DFT results

We ran DFT-HSE06 on magnesium zinc oxide (MgZn3O4) (Pmc2_1, no. 26) (+3% shear, axes [010] and [001]) and found that its calculated direct band gap is 3.017 eV. In experiments on MgZn3O4 (alloy, P63mc), the band gap is 3.83 eV (film, optical absorption).

When Cd5S4Se (R3m, no. 160) ((0001) biaxial strain, ε∥ = +1%, ε⊥ = 0) is calculated with DFT-PBEsol, the calculated band-gap energy is 0.64 eV.

When FePtZnCu intermetallic (I-4m2, no. 119) is calculated with MACE-MPA-0 (machine-learned potential), the elastic modulus C44 is 72.35 GPa, the Voigt-Reuss-Hill Poisson ratio ν_VRH is 0.358, the polycrystalline longitudinal sound velocity is 4.487 km s⁻¹, the transverse acoustic velocity vT in polycrystalline form is 2.112 km s⁻¹ and the Debye temperature from elastic constants is 296.8 K.

When Al3As2B3N4 (Amm2, no. 38) is calculated with r2SCAN+D3(BJ), the D_calc is 3.251 g/cc, the average nearest-neighbor distance is 1.636 Å, the a is 6.389 Å, the b lattice parameter is 3.035 Å, the lattice parameter c is 16.82 Å and the average distance from the Al site to the atoms in its nearest-neighbour shell is 1.773 Å.